hexagonal Al3MnTiHf2 (P6mm, no. 183) by r2SCAN+rVV10 (remark: doubtful) => cell volume per atom 17 Å³/atom
tetragonal ordered AlP0.25As0.75 (P-4m2, no. 115) by r2SCAN => cell volume per atom 22 Å³/atom
Ti3Ru (P4/mmm) by revTPSS => cell volume per atom 15 Å³/atom
Heusler Zn2YMg by r2SCAN => cell volume per atom 20 Å³/atom
orthorhombic Hf4N4At3Br (Fmm2, no. 42) by r2SCAN+D3(BJ) => cell volume per atom 24 Å³/atom
orthorhombic CuPt2Y2 (Immm, no. 71) by optB88-vdW => cell volume per atom 20 Å³/atom
rhombohedral W3N2 (R-3m, no. 166) by LDA => cell volume per atom 11 Å³/atom
PtNi2Ga (P4/mmm) by HSEsol => cell volume per atom 12 Å³/atom
tetragonal Co2LuGe2 (I4/mmm, no. 139), +1.5% axial strain in the [001] direction by HISS => cell volume per atom 15 Å³/atom
hexagonal lithium peroxide by r2SCAN => cell volume per atom 8 Å³/atom [measured: volume 8.37 Å³/atom (diffraction)]
monoclinic Sc4Se3STe2 (C2, no. 5), biaxial ε∥ = +1%, (010) plane by HSE03+SOC => cell volume per atom 27 Å³/atom
triclinic KCsSb2STe2Se (P1, no. 1) by PBEsol => cell volume per atom 38 Å³/atom
MgZrAuZn (F-43m) by MS2 => cell volume per atom 18 Å³/atom
fluorite-type CoSi2 (Fm-3m) by LDA => cell volume per atom 12 Å³/atom [measured: volume 12.87 Å³/atom (diffraction)]
tetragonal AlHfC2 (P4/mmm, no. 123) by SevenNet-0 (machine-learned potential) => cell volume per atom 12 Å³/atom
Ta2Si3C5 (P3m1), -2.25% uniaxial strain along [0001] by SevenNet-l3i5 (machine-learned potential) => cell volume per atom 12 Å³/atom